First-principles data

CuGaW2O8 (C2/c)
functional: DFT-PBEsol
volume: 11 A^3/atom

Ga2CS (P3m1, #156), +3.6% biaxial strain parallel to (10-10)
functional: DFT-PBE
calculated electronic band gap: 0.9 eV

AlF3 (Pm-3m)
functional: PET-MAD-S 1.6 (machine-learned potential)
bulk modulus K: 129 GPa
observed: AlF3 (R-3c): bulk modulus = 53.06 GPa (powder, 295 K, diamond-anvil X-ray diffraction)

CdCsI2Br (C2, #5)
functional: DFT-PBEsol
remark: doubtful
hole effective mass mh* harmonically averaged over directions: 1.501 m_0